DFT results

compound & symmetry & case & method & result & experiment \\
\hline
gallium phosphide & No. 136 & - & r2SCAN & enthalpy of formation -0.4 eV per atom & GaP (F-43m): formation enthalpy -103 kJ/mol (from red phosphorus, at 298 K, by solution calorimetry in liquid tin) \\
zinc-blende BP & F-43m & -2% uniaxial strain along [110] & r2SCAN+D3(BJ)-ATM & theoretical E$_g$ (direct) 3.283 eV & BP (F-43m): smallest direct gap 4.25 eV (film, photo- and electroreflectance) \\
Mg2YSi2 & P4/mmm & +1.6% biaxial strain in the (001) plane & PET-OMAD-S (machine-learned potential) & lowest optical phonon frequency at Γ (imaginary shown as negative) 133.2 cm^-1 & - \\
ordered K$_{0.5}$Rb$_{0.5}$AlSe$_2$ & No. 6 & - & PET-OMAD-S (machine-learned potential) & V/N 33 A^3/atom & - \\